Computed values

When In5N2As3 [R3m, #160] (at p = 3 GPa) is calculated with r2SCAN+SOC, the density of states within about 0.2 eV of the Fermi level is 0.084 states/eV per atom.
When NbNi2 [Immm, #71] is calculated with PBEsol, the volume is 12.6 Å³/atom.
When Y5LiS8 [I-4, #82] is calculated with PBEsol, the elastic Debye temperature is 396.2 K.
When C15 ZrCo2 [Fd-3m, #227] is calculated with HSE06 (remark: doubtful: it includes the strain energy of another functional's geometry), the formation energy is 0.23 eV/atom. In the lab, it shows a formation enthalpy of -107 kJ/mol (298 K, direct synthesis calorimetry).
When Lu4Se5S [P-1] is calculated with PBEsol, the lowest optical phonon at the zone centre (negative if imaginary) is 63.02 cm⁻¹.
We ran r2SCAN on Mg3Pt2Cu [P4/mmm, #123] and found that its formation energy is -0.62 eV/atom.
We ran MACE-MPA-0 (machine-learned potential) on PdInAu2Sn2 [R3m, #160] and found that its elastic constant C44 is 5.49 GPa, its Poisson's ratio (Hill average) is 0.459, its longitudinal speed of sound in a polycrystal is 2.615 km/s, its transverse speed of sound in a polycrystal is 0.718 km/s and its elastic Debye temperature is 85.04 K.
When CuAl2 [P21/m, #11] is calculated with mBEEF, the theoretical band gap is 0.00 eV. In the lab, CuAl2 (CuAl2 type, I4/mcm) shows a band gap of 0 eV (a metal, no gap).